Computed values

Task: estimate the LDA result for anatase titanium dioxide.
Answer: lowest Γ-point phonon frequency excluding acoustic modes (imaginary reported as negative) 150.6 cm⁻¹

Q: What does GGA-PBEsol give for Sr2BiTaO6 (Amm2) (-2% biaxial strain in the (010) plane)?
A: The lattice parameter a is 8.010 angstrom, the unit-cell edge length b is 6.291 angstrom, the lattice constant c is 6.391 angstrom, the volumetric mass density is 6.817 g/cm^3, the average distance from each atom to its closest neighbor is 2.089 angstrom and the shortest Bi nearest-neighbour distance is 2.233 angstrom.

Q: What does GGA-PBEsol give for zinc-blende indium arsenide (uniaxial strain ε = -0.75% along [111])?
A: The average volume per atom is 28.2 Å³/atom.
When unstrained InAs (F-43m) is measured, the volume is 27.79 Å³/atom (diffraction).

Q: What does GGA-PBE give for Mg3ZnO4 (C2/m) (+6.75% shear strain between [100] and [010]) (remark: doubtful)?
A: The direction-averaged hole mass m$_{h}$ (harmonic mean) is 1.254 mₑ.

Task: estimate the GGA-PBE result for HfZr3CN3 (Amm2) (-3.6% uniaxial strain along [001], other dimensions held).
Answer: DOS near E$_{F}$ (about ±0.2 eV) 0.263 states/eV per atom, strain energy per atom 30.32 meV per atom and applied uniaxial stress (σ > 0 for tension) -23.68 GPa

Q: What does GGA-PBE give for TiCoP (Pnma)?
A: The total magnetic moment per atom is 0.00 Bohr magnetons per atom.

Q: What does PBE+D3 give for mercury (P6/mmm) (uniaxial strain ε = -1.6% along [0001]) (remark: doubtful)?
A: The DOS near E$_{F}$ (about ±0.2 eV) is 0.156 states/eV per atom.

Q: What does PET-OMat-S (machine-learned potential) give for MnBiFe$_{2}$O$_{6}$ (R3) (remark: not the ground state)?
A: The lowest Γ-point phonon frequency excluding acoustic modes (imaginary reported as negative) is -470.3 cm⁻¹.

Q: What does GGA-PBEsol give for Ni4Au3Ag2Sn3 (P-3m1) (on the lattice of Pd4Au3Ag2Sn3)?
A: The DOS near E$_{F}$ (about ±0.4 eV) is 0.579 states/eV per atom.

Q: What does LDA give for cubic perovskite SrNbO3 (Pm-3m) (+0.5% biaxial strain in the (001) plane)?
A: The DOS near E$_{F}$ (about ±0.2 eV) is 0.250 states/eV per atom.

Q: What does WC give for PbCd$_{4}$Se$_{5}$ (Imm2) (under biaxial strain of +1.5% in the (010) plane) (remark: doubtful)?
A: The electron band mass is 0.82 mₑ.

Q: What does PET-OMat-S (machine-learned potential) give for ordered HgTe$_{0.5}$S$_{0.5}$ (Fmmm) (at a pressure of 4 GPa)?
A: The average volume per atom is 24.5 Å³/atom.

Q: What does GGA-PBE give for Mn$_{3}$InN (Pm$\bar{3}$m)?
A: The total magnetic moment per atom is 0.71 Bohr magnetons per atom.
Measurements on it find a saturation moment per atom of 0.618 μB (perovskite, ferromagnetic, per Mn atom).

Q: What does CHGNet 0.3.0+D3(BJ) (machine-learned potential) give for ordered Cd$_{0.4}$Zn$_{0.6}$S$_{0.6}$Te$_{0.4}$ (R3m) (+1% (11$\bar{2}$0) biaxial strain, out-of-plane dimension fixed)?
A: The strain energy per atom is 1.646 meV per atom and the avg. in-plane stress (+ = tension) is 1.023 GPa.

Q: What does CHGNet 0.3.0 (machine-learned potential) give for Sr2TiMoO6 (strontium titanium molybdenum oxide) (I4/m) (-1.5% uniaxial deformation along [100])?
A: The strain energy per atom is 0.817 meV per atom and the applied uniaxial stress (σ > 0 for tension) is -1.585 GPa.

Task: estimate the GGA-PBE result for wurtzite aluminum arsenide.
Answer: θ$_{D}$ from the mean sound velocity 382.0 K
As measured, AlAs (sphalerite, F-43m) has a Debye temperature of 417 K.

Task: estimate the GGA-PBE result for RbO$_{3}$Cl (R3m) (uniaxial strain ε = +0.8% along [1$\bar{1}$00]).
Answer: strain energy per atom 0.086 meV per atom and applied uniaxial stress (σ > 0 for tension) 0.151 GPa

Q: What does GGA-PBE give for ordered InAs$_{0.5}$Sb$_{0.5}$ (P$\bar{4}$m2) (remark: doubtful)?
A: The isotropic shear modulus μ (Hill approximation) is 19.58 GPa, the Young's modulus (Voigt–Reuss–Hill average) is 50.98 GPa, the C11 is 70.22 GPa, the C12 is 25.77 GPa, the C13 is 32.98 GPa and the C33 is 62.71 GPa.

Q: What does rev-vdW-DF2 give for ZrTiS2Se2 (P-3m1) (remark: doubtful: it includes the strain energy of another functional's geometry)?
A: The formation enthalpy is -1.44 eV/atom.

Q: What does r²SCAN give for ordered Ba0.5Sr0.5TiO3 (Cmmm, orthorhombic) (with the lattice vectors of BaSrHf2O6)?
A: The calculated band gap E$_{g}$ is 1.86 eV.
Experimentally, Ba0.5Sr0.5TiO3 (alloy, Pm-3m) has a band gap of 3.46 eV (film, optical absorption edge).

Q: What does SevenNet-l3i5 (machine-learned potential) give for ordered CdS$_{0.4}$Se$_{0.2}$Te$_{0.4}$ (I$\bar{4}$m2) (uniaxial strain ε = -2.4% along [001])?
A: The strain energy per atom is 1.155 meV per atom and the applied uniaxial stress (σ > 0 for tension) is -0.481 GPa.

Q: What does GGA-PBEsol give for HfTa3NbC5 (I4mm) (+1.5% biaxial strain in the (100) plane, other dimensions held)?
A: The DOS near E$_{F}$ (about ±0.2 eV) is 0.316 states/eV per atom, the strain energy per atom is 11.71 meV per atom and the avg. in-plane stress (+ = tension) is 10.88 GPa.

Task: estimate the PBE+D3(BJ) result for AlBN$_{2}$ (P$\bar{6}$m2) (at a pressure of 2 GPa).
Answer: lattice parameter a 2.862 angstrom, volumetric mass density 2.390 g/cm^3, average distance from each atom to its closest neighbor 1.652 angstrom, shortest Al nearest-neighbour distance 1.652 angstrom, distance from Al to its farthest first-shell neighbor 1.652 angstrom and change in cell volume -6.371 %

Task: estimate the BLYP result for Pb$_{4}$C$_{3}$Ge (Amm2).
Answer: DOS near E$_{F}$ (about ±0.2 eV) 0.269 states/eV per atom